In the lab, WSe2 (P63/mmc) at ambient pressure shows a volume of 20.26 Å³/atom (diffraction). PET-OMat-S+D3(BJ) (machine-learned potential) predicts that 2H-WSe₂ (under 1 GPa pressure) has a mean atomic volume of 19.6 Å3/atom.

optB88-vdW gives Sn₄PbSeTe₄ (space group I4mm) a CBM effective mass of 0.31 m0.

PBEsol predicts that ordered In₀.₇₅Ga₀.₂₅P₀.₅Sb₀.₅ (space group R3m) (+3.6% biaxial strain in (0001), no Poisson relaxation) has a lowest zone-centre optic mode frequency (negative when imaginary) of 32.29 cm^-1.

AM05 gives CuNa₂CsO₂ (space group I4/mmm) (remark: doubtful) a direction-averaged hole mass mh (harmonic mean) of 2.747 m0.

rVV10 predicts that ordered YAl₀.₅In₀.₅Br₄ (space group P1̄) (keeping the Y₂AlInI₈ lattice) (remark: without LO-TO splitting) has a top zone-centre optical mode of 197 cm^-1.

PBEsol gives ZnAg₂Cl₄ (space group I4̄2m) a static k value of 6.7.

PBEsol gives Ga₂RhSc₃ (space group P4/mmm) a density of states N(E) averaged over approximately EF ± 0.2 eV of 0.472 states/eV per atom, an intraband plasma frequency ωp (isotropic average) of 3.757 eV, a Drude plasma frequency for light polarized in the basal plane of 3.947 eV, a Drude plasma frequency for light polarized along c of 3.345 eV, a ⟨ρλ⟩ (orientational average) of 16.43 10⁻¹⁶ Ω m² and a basal-plane ρλ of 14.71 10⁻¹⁶ Ω m².

PBEsol gives Lu₂SiS (space group R3̄m) (keeping the Sc₂SiS lattice) (remark: without LO-TO splitting) a top zone-centre optical mode of 389 cm^-1.

AM05 gives CuLi₄NCl₂ (space group Immm) a formation enthalpy of -1.08 eV atom⁻¹.

PET-OMAD-S+D3(BJ) (machine-learned potential) gives InGa3Al2Sb6 (space group Pmm2) (remark: without LO-TO splitting) a top zone-centre optical mode of 333 cm^-1.

HSE06 gives CdAuNi₂ (space group P4/mmm) (+0.5% [100] uniaxial strain) a lowest zone-centre optic mode frequency (negative when imaginary) of 74.87 cm^-1.

LDA gives ZrTiNi2Ge4 (space group P4mm) (at 5 GPa) a calculated band-gap energy of 0.00 eV.

DD-RSH-CAM gives SnPb₂SrTe₄ (space group P4/mmm) a calculated min. direct gap of 0.956 eV.

r2SCAN-L predicts that NaZnAsO4 (space group I-4) has a calculated band-gap energy of 3.26 eV.

r2SCAN gives SbAsN₆ (space group R3) (+1.5% [112̄0] uniaxial strain) (remark: doubtful) an average electronic part of the relative permittivity of 8.995 and a n∞ (orientational average) of 2.999.

vdW-DF3-opt2 predicts that BaGeAs2O8 (space group C2/m) (-0.5% biaxial strain in the (001) plane) has a calculated min. direct gap of 3.195 eV.